Simulation summary

| compound | space group | case | functional | theoretical smallest direct gap [eV] | observed |
|---|---|---|---|---|---|
| HfO2 (hafnia) | Pca21 | (100) facet, film thickness 10.4 Å | HSE06@PBE | 5.940 | bulk HfO2 (monoclinic, P21/c): smallest direct gap = 5.61 eV (powder, 300 K, diffuse reflectance) |